First-principles data

According to GGA-PBEsol, aluminum tin oxide (Al4SnO8) (space group C2/m) has a K0 of 168 GPa. According to vdW-DF-cx, ordered PbGe0.5Sn0.5 (space group P-4m2) has a lowest Γ-point phonon frequency excluding acoustic modes (imaginary reported as negative) of 18.45 cm⁻¹. At the GFN1-xTB (tight binding) level, ordered Sn0.25Ge0.75 (space group R3m) (-2% [0001] uniaxial strain) shows a strain energy Es of 2.969 meV/atom and a uniaxial stress σ (positive in tension) of -1.785 GPa. According to MACE-MPA-0 (machine-learned potential), BaAuInAs2 (space group P3m1) (-1.5% uniaxial strain along [0001]) has a lowest Γ-point phonon frequency excluding acoustic modes (imaginary reported as negative) of 46.06 cm⁻¹. According to GGA-PBE, ordered Cd0.5Zn0.5S0.125Te0.875 (space group Cm) (-1% (100) biaxial strain) has a calculated Eg^dir of 0.456 eV. At the GGA-PBEsol level, intermetallic Ca3Au8 (space group Im-3m) (under 1.5 GPa pressure) shows a N(E) within ~0.4 eV of EF of 0.411 states/eV per atom. At the HSE06@PBE level, potassium gallium oxide (KGaO2) (space group Fd-3m) (under 5 GPa pressure) shows a calculated bandgap energy of 4.25 eV. At the r2SCAN meta-GGA level, Ga2TeS (space group R-3m) (+1% biaxial strain in the (10-10) plane) shows an average volume per atom of 21.7 Å³/atom. At the HSE06@PBE level, LiAsSe2 (space group Cc) shows a calculated bandgap energy of 1.11 eV. In the lab, LiAsSe2 (Cc) shows a band gap of 1.11 eV (powder). According to GGA-PBE, intermetallic Ni3Cu3Sn2 (space group Pmm2) (remark: doubtful: it includes the strain energy of another functional's geometry) has a heat of formation of 0.01 eV/atom. At the r2SCAN meta-GGA level, hafnium vanadium nitride (HfVN2) (space group Imm2) (remark: doubtful: it includes the strain energy of another functional's geometry) shows a heat of formation of -1.43 eV/atom. At the GGA-PBE level, rock-salt CrN (space group Fm-3m) (remark: not the ground state; doubtful) shows an average volume per atom of 9.1 Å³/atom. When CrN (Fm-3m) is measured, the volume is 8.92 Å³/atom (diffraction).